Calculated properties

[r²SCAN] Ag3In intermetallic [P-3m1], +1.2% (0001) biaxial strain: volume = 19.2 Å³ per atom [observed: unstrained Ag3In (Pm-3m): volume 17.79 Å³/atom (diffraction)]
[GGA-PBE] TiWAl6 intermetallic [P4/mmm]: bulk modulus = 124 GPa
[r²SCAN] LaFe4P12 (lanthanum iron phosphide) [Im-3] (remark: doubtful: it includes the strain energy of another functional's geometry): formation energy = -0.56 eV per atom
[GGA-PBE] Al2TaNbO8 [Cm], -1% biaxial strain in the (010) plane: hole mass (harmonic mean over directions) = 2.857 m_e, energy relative to the unstrained cell = 2.972 meV/atom, mean in-plane stress, positive in tension = -3.711 GPa
[PBE+D3(BJ)] P2Te3 [Pnma], -3% (100) biaxial strain: lattice constant a = 10.55 Å, lattice constant b = 3.723 Å, lattice constant c = 12.54 Å, density = 5.995 g/cm³, mean distance to the nearest neighbour = 2.557 Å, shortest distance from Te to its first shell of neighbours = 2.536 Å
[GGA-PBEsol] HgZnS2 (mercury zinc sulfide) [P63mc]: volume = 22.2 Å³ per atom
[GGA-PBE] Pt3Si3BC [Amm2]: formation energy = 0.43 eV per atom
[GGA-PBE] In2AlP2As [P3m1], at 0.5 GPa (remark: without LO-TO splitting): highest zone-center phonon frequency = 415 cm⁻¹
[SCAN] SiPb [I-4m2] (remark: doubtful: it includes the strain energy of another functional's geometry): formation energy = 0.61 eV per atom
[MACE-MPA-0 (machine-learned potential)] TiBi intermetallic [Fm-3m] (remark: without LO-TO splitting): highest zone-center phonon frequency = 201 cm⁻¹
[GGA-PBE] Ti5Sn3 intermetallic [P63/mcm], +1.2% (0001) biaxial strain: density of states within about 0.4 eV of the Fermi level = 0.972 states/eV per atom, energy relative to the unstrained cell = 4.192 meV/atom, mean in-plane stress, positive in tension = 3.096 GPa
[GGA-PBEsol] fcc Co, AFM stacking of FM (111) layers: density of states within about 0.4 eV of the Fermi level = 2.127 states/eV per atom, largest spin moment on one atom = 0.002 μB [observed: Co (cubic close-packed (fcc), nanocrystalline, Fm-3m): ordered moment 1.8 μB (film, 21.6 nm, for Co, 300 K, SQUID magnetometry)]
[PET-OMat-S (machine-learned potential)] MoMnB8 (molybdenum manganese boride) [P2/m]: bulk modulus = 234 GPa
[HSE] TiBr3 (titanium bromide), 2D sheet, in-plane strain: +1.5%, biaxial: net magnetic moment = 0.25 μB per atom
[CHGNet 0.3.0+D3(BJ) (machine-learned potential)] matlockite-type SrFBr [P4/nmm]: volume = 21.9 Å³ per atom
[PET-OMat-S (machine-learned potential)] BaSrCd4Si4 [Cm], +3% biaxial strain in the (001) plane: energy relative to the unstrained cell = 12.51 meV/atom, mean in-plane stress, positive in tension = 2.685 GPa